formula  symmetry  system  method  remark  result  expt.
LiIrF6  R-3  -  r²SCAN  doubtful  lattice constant a 4.985 Å  a = 5.061, c = 13.626 Å (299 K, synchrotron powder XRD)
rhombohedral MgVI4  R-3m  Sc_Mg center, 1 out of 4  r2SCAN+D3(BJ)  -  lattice constant a 4.129 Å; lattice constant c 40.83 Å; mean distance from the doped site to its 6 nearest neighbours 2.942 Å; change in volume per atom 0.382 %  -
orthorhombic BSF  Amm2  -  r2SCAN+D3(BJ)  -  lattice constant a 2.974 Å; lattice constant b 6.373 Å; lattice constant c 5.462 Å  -
orthorhombic WAlO4  Cmmm  In_W center, 1 out of 4  r²SCAN  -  lattice constant a 6.355 Å; lattice constant b 6.545 Å; lattice constant c 2.965 Å; mean distance from the doped site to its 6 nearest neighbours 2.125 Å; change in volume per atom 3.435 %  -
tetragonal RhSn4  I4_1/acd  -  r²SCAN  -  lattice constant a 6.292 Å; lattice constant c 23.57 Å; density 8.228 g/cm³; mean distance to the nearest neighbour 2.746 Å; shortest distance between two atoms 2.746 Å  c = 22.8 Å (295 K, X-ray diffraction)
tetragonal PrAlGe  I4_1md  -  GGA-PBEsol  -  lattice constant a 4.188 Å; density 6.160 g/cm³; mean distance to the nearest neighbour 2.693 Å; shortest distance between two atoms 2.441 Å  a = 4.253, c = 14.641 Å (diffraction)
YInAlN3  P21  Ca substituting for Y, 1 in 6  r²SCAN  -  lattice constant a 6.056 Å; lattice constant b 5.341 Å; lattice constant c 6.081 Å; mean distance from the doped site to its 4 nearest neighbours 2.387 Å; change in volume per atom 0.163 %  -
trigonal HfTaSi2C4  P3m1  N_C center (next to 3 Hf and 1 Ta), N doping level: 25%  r²SCAN  -  lattice constant a 3.236 Å; lattice constant c 10.96 Å; mean distance from the doped site to its 4 nearest neighbours 2.053 Å; change in volume per atom -1.841 %  -